DFT results

- BaAlSiH(11-20) surface (P3m1, no. 156), 6.5 Å thin film: GGA-PBEsol work function Φ 3.76 eV
- WPb2(11-20) surface (P6222, no. 180), 10.2 Å thin film: GGA-PBEsol work function Φ 3.92 eV
- NiSi(010) surface (Pmmn, no. 59), 9.8 Å thin film: vdW-DF2 work function Φ 4.70 eV; vs experiment: NiSi (Pnma): work function = 4.84 eV
- TiSi(100) surface (Cmmm, no. 65), 14.5 Å thin film: GGA-PBE work function Φ 3.82 eV
- TaW2(001) surface (Fmmm, no. 69), 13.5 Å thin film: GGA-PBEsol work function Φ 4.90 eV
- HfZr2N3(10-10) surface (P-3m1, no. 164), 5.5 Å thin film: vdW-DF-cx work function Φ 3.39 eV
- TiTaRu2(110) surface (Fm-3m, no. 225), 8.8 Å thin film: GGA-PBEsol work function Φ 4.63 eV
- HfSeTe (P3m1, no. 156), free-standing 2D crystal, 2 ML: DFT-LDA (remark: doubtful) work function Φ 5.14 eV
- Zr2SiGe(010) surface (P21/m, no. 11), 7.7 Å thin film: r²SCAN work function Φ 3.52 eV
- Ni2MgSn (Fm-3m), (110) surface, 12.9 Å film: GGA-PBEsol work function Φ 4.19 eV
- WN, (10-10) surface slab, slab thickness of about 8 Å: GGA-PBE work function Φ 4.34 eV
- CoCu(100) surface (C2/m, no. 12), 8.2 Å thin film: GGA-PBEsol work function Φ 4.41 eV
- InAlSTe2, I_Te defect (6-fold site) in a sheet, with 25% iodine: r²SCAN (remark: doubtful) work function Φ 5.14 eV
- Ca2Au2Pb(100) surface (P4/mbm, no. 127), 11.7 Å thin film: DFT-LDA work function Φ 3.17 eV
- PdCu5 (C2/m), (100) surface, 12.7 Å film: GGA-PBE work function Φ 4.79 eV
- AgBiS(010) surface (Pnma, no. 62), 8.8 Å thin film: GGA-PBE work function Φ 4.46 eV
- HfTiSi4(010) surface (Amm2, no. 38), 3.6 Å thin film: DFT-LDA work function Φ 4.59 eV
- TaSiAs(100) surface (P4/nmm, no. 129), 8.7 Å thin film: GGA-PBEsol work function Φ 4.64 eV
- HfTiC2(110) surface (P4/mmm, no. 123), 4.5 Å thin film: GGA-PBEsol work function Φ 3.51 eV
- Si2CGe(11-20) surface (P3m1, no. 156), 8.7 Å thin film: GGA-PBE work function Φ 4.45 eV
- fluorite-type CoSi2(111) surface (Fm-3m, no. 225), 9.2 Å thin film: GGA-PBE work function Φ 5.20 eV; vs experiment: CoSi2 (Fm-3m): work function = 4.4 eV
- Hf3Si2 (P4/mbm), (100) surface, 3.5 Å film: DFT-LDA work function Φ 4.05 eV
- SiC(10-10) surface (P63/mmc, no. 194), 5.0 Å thin film: PBE+D3(BJ) work function Φ 5.79 eV; vs experiment: SiC (phase not stated): work function = 3.5 eV (thermionic emission)
- NbCrGe(10-10) surface (P-62m, no. 189), 17.4 Å thin film: revPBE (remark: doubtful) work function Φ 3.89 eV
- PtNi2(001) surface (Immm, no. 71), 7.7 Å thin film: GGA-PBEsol work function Φ 4.66 eV
- CdO(001) surface (Fm-3m, no. 225), 7.0 Å thin film: PW91 (remark: doubtful) work function Φ 4.85 eV
- TiNbO4(100) surface (Imm2, no. 44), 5.9 Å thin film: DFT-LDA work function Φ 4.09 eV
- InMnPCl (R3m, no. 160), free-standing 2D crystal, 1 layer thick: rev-vdW-DF2 (remark: doubtful) work function Φ 5.14 eV
- TiCrC2(11-20) surface (R-3m, no. 166), 4.4 Å thin film: GGA-PBEsol (remark: doubtful) work function Φ 4.33 eV
- 3R-TaSe2 (R3m), sheet, 4 layers: GGA-PBEsol work function Φ 5.50 eV; vs experiment: TaSe2 (P63/mmc): work function = 5.5 eV (film, 4 layers, in-situ ultraviolet photoemission)
- Fe2AsCl (P4mm, no. 99), free-standing 2D crystal, 2 ML: rev-vdW-DF2 (remark: doubtful) work function Φ 5.35 eV
- rock-salt LuS(001) surface (Fm-3m, no. 225), 10.6 Å thin film: GGA-PBEsol work function Φ 2.46 eV